Formula & Space group & Case & Functional & Remark & Result & expt. \\
\hline
tetragonal Ga5P2AsSb2 & I-4m2 & - & r2SCAN & - & density 5.051 g/cm³; mean distance to the nearest neighbour 2.476 Å; lattice constant a 4.081 Å; lattice constant c 28.78 Å; mean distance from the Ga site to its 4 nearest neighbours 2.500 Å & - \\
rhombohedral Sr3NiO4 & R-3c & - & MACE-MPA-0 (machine-learned potential) & - & elastic constant C44 43.53 GPa; Poisson's ratio (Hill average) 0.281; longitudinal speed of sound in a polycrystal 5.333 km/s; transverse speed of sound in a polycrystal 2.945 km/s; elastic Debye temperature 387.5 K & - \\
monoclinic Ir2Co2NiAl5 & C2/m & - & r2SCAN & - & density of states within about 0.2 eV of the Fermi level 0.229 states/eV per atom; spin polarisation near the Fermi level 38.14 %; largest spin moment on one atom 0.926 μB & - \\
orthorhombic CFN & Imm2 & pressurized to 1 GPa & rVV10 & - & hole mass (harmonic mean over directions) 2.821 m_e & - \\
monoclinic MgBeHg4S6 & Cm & - & revTPSS & doubtful: it includes the strain energy of another functional's geometry & formation energy -0.5 eV per atom & - \\
monoclinic MoSe2 & P21/m & biaxially strained by -3.6% in the (001) plane, cell otherwise fixed & HSE06+D3(BJ) & - & density of states within about 0.2 eV of the Fermi level 0.109 states/eV per atom & - \\
cubic NaLuCo4O8 & F-43m & - & PBEsol & - & volume 10 Å³ per atom & - \\
Zr4Cu3Ni5Sn4 & P-43m & - & PBEsol & - & formation energy -0.5 eV per atom & - \\
monoclinic Ag2CdSiSe2Te2 & Pc & - & r2SCAN & - & electron effective mass 0.10 electron masses & - \\
orthorhombic In5N2Sb3 & Imm2 & pressurized to 1 GPa & optB88-vdW & - & density of states within about 0.2 eV of the Fermi level 0.256 states/eV per atom & - \\
orthorhombic NiAuIn & Imma & uniaxial [010] strain of -0.8% & PBEsol+DMFT & - & largest lasting moment of a d shell in the paramagnet 0.082 μB; largest instantaneous moment of a d shell 0.980 μB; mass enhancement of the quasiparticles 1.305 & - \\
triclinic C14H8Fe2N6O4S4 & P-1 & pressurized to 2 GPa & SCAN & - & magnetic moment 0.1 μB per atom & - \\
Ti5SSe8Te & P3m1 & - & rev-vdW-DF2 & - & formation energy -1.1 eV per atom & - \\
orthorhombic K3SbO4 & Imm2 & - & SCAN & - & hole mass (harmonic mean over directions) 3.457 m_e & - \\
hexagonal GdAuGe & P63/mmc & - & PET-OMat-S (machine-learned potential) & - & volume 22 Å³ per atom & - \\
monoclinic Bi5SnS5 & C2/m & - & LDA (VWN) & - & density of states within about 0.4 eV of the Fermi level 0.406 states/eV per atom & - \\
monoclinic SnS & P21/m & biaxially strained by +2% in the (001) plane, cell otherwise fixed & PBEsol & - & calculated band gap 0.6 eV & unstrained SnS (orthorhombic (GeS-type, Pnma)): band gap = 1.16 eV (single crystal, 20 K, x-polarised optical absorption) \\
hexagonal Ni7Sn & P-6m2 & - & LDA & - & density of states within about 0.2 eV of the Fermi level 1.577 states/eV per atom; spin polarisation near the Fermi level -52.68 %; largest spin moment on one atom 0.467 μB; magnetocrystalline anisotropy (positive for an easy axis) -0.005 meV/atom; magnetocrystalline anisotropy per volume (positive for an easy axis) -0.079 MJ/m³; orbital moment of the most magnetic element 0.024 μB & - \\
tetragonal RhNi3Al4 & P4/mmm & - & AM05 & - & formation energy -0.7 eV per atom & - \\
tetragonal SrRu2Pb2 & I4/mmm & - & MS2 & - & density of states within about 0.2 eV of the Fermi level 0.575 states/eV per atom & - \\
NbSn2Se6 & C2/m & - & r²SCAN+D3(BJ) & - & density of states within about 0.2 eV of the Fermi level 0.204 states/eV per atom & - \\
hexagonal SrO & P63/mmc & -2% (11-20) biaxial strain & PET-OMat-S+D3(BJ) (machine-learned potential) & - & volume 16 Å³ per atom & unstrained SrO (Fm-3m): volume = 17.01 Å³/atom (diffraction) \\
C13H9BrN2O2Se & P21/c & - & r²SCAN+D3(BJ) & - & volume 11 Å³ per atom & - \\
cubic Mn4C & Pm-3m & in the Mn4N lattice & PBEsol & doubtful & bulk modulus 259 GPa & - \\